Simulation summary

BiIn2LaTe6 [Cm] by r2SCAN+D3(BJ) => cell volume per atom 34.9 Å³/atom
ε-indium(II) selenide by MACE-MPA-0+D3(BJ) (machine-learned potential) => cell volume per atom 30.2 Å³/atom
tetragonal intermetallic TaPt<sub>2</sub>Ag [P4/mmm, #123] by r2SCAN+SOC => cell volume per atom 16.3 Å³/atom
rhombohedral magnesium telluride [R3m, #160] by DFT-LDA => cell volume per atom 32.5 Å³/atom [experiment: MgTe (P63mc): volume = 32.42 Å³/atom (diffraction)]
tetragonal Tl<sub>4</sub>SbAsBi<sub>2</sub> [I-4, #82] by DFT (PBEsol) => cell volume per atom 36.7 Å³/atom
tetragonal intermetallic RhPd<sub>5</sub> [P4/mmm, #123], -3% biaxial strain in the (100) plane by HSE06 hybrid DFT => cell volume per atom 14.4 Å³/atom
moganite (SiO2) [C2/c], +1.5% biaxial strain in the (100) plane by r2SCAN+rVV10 => cell volume per atom 12.5 Å³/atom [experiment: unstrained SiO2 (C2/c): volume = 12.67 Å³/atom (298 K, diffraction)]
rhombohedral Ca<sub>2</sub>CdSeO<sub>6</sub> [R-3, #148] by DFT (PBEsol) => cell volume per atom 12.0 Å³/atom
tetragonal Li<sub>2</sub>Be<sub>2</sub>PAs [P4mm, #99] by r2SCAN meta-GGA => cell volume per atom 13.7 Å³/atom
inverse perovskite Ba<sub>3</sub>PbO by revTPSS => cell volume per atom 32.7 Å³/atom [experiment: volume = 32.54 Å³/atom (diffraction)]
Ru3Al5 [Cmm2] by SOGGA => cell volume per atom 13.8 Å³/atom
tetragonal intermetallic Sr<sub>2</sub>AgAl [P4/mmm, #123] by MS2 => cell volume per atom 30.2 Å³/atom
rhombohedral intermetallic Ta<sub>2</sub>W<sub>4</sub>Mo [R-3m, #166] by r2SCAN+SOC => cell volume per atom 16.4 Å³/atom
orthorhombic CdZn<sub>2</sub>SeTe<sub>2</sub> [Imm2, #44] by r2SCAN meta-GGA => cell volume per atom 28.6 Å³/atom
tetragonal SnSiO<sub>4</sub> [I-4, #82] by HSE06 hybrid DFT => cell volume per atom 18.4 Å³/atom
Y2In2GaN5 [R-3m], -2.25% biaxial strain in the (10-10) plane by r2SCAN+SOC => cell volume per atom 12.4 Å³/atom
tetragonal intermetallic Ti<sub>3</sub>Au [P4/mmm, #123], -1% biaxial strain in the (001) plane by r2SCAN meta-GGA => cell volume per atom 16.9 Å³/atom [experiment: unstrained Ti3Au (Pm-3m): volume = 17.83 Å³/atom (diffraction)]
hexagonal strontium copper germanide SrCuGe [P6<sub>3</sub>/mmc, #194], +1.6% biaxial strain in the (11-20) plane by HSE06 hybrid DFT => cell volume per atom 24.3 Å³/atom
tetragonal yttrium osmium silver carbide Y<sub>2</sub>OsAgC [P4/mmm, #123] by r2SCAN meta-GGA => cell volume per atom 19.3 Å³/atom
tetragonal potassium strontium hafnium oxide KSrHf<sub>2</sub>O<sub>6</sub> [P4/mmm, #123] by HSE06 hybrid DFT => cell volume per atom 14.2 Å³/atom
tetragonal Li<sub>4</sub>OBr<sub>2</sub> [I4/mmm, #139] by r2SCAN-L => cell volume per atom 14.8 Å³/atom
cubic intermetallic TiMo<sub>3</sub> [Fm-3m, #225] by r2SCAN+SOC => cell volume per atom 15.6 Å³/atom
Sc3SeS2 [Immm] by r2SCAN meta-GGA => cell volume per atom 18.6 Å³/atom
trigonal AlB<sub>2</sub>P<sub>3</sub> [P3m1, #156], -1.5% uniaxial strain along [0001] by OFR2 => cell volume per atom 14.3 Å³/atom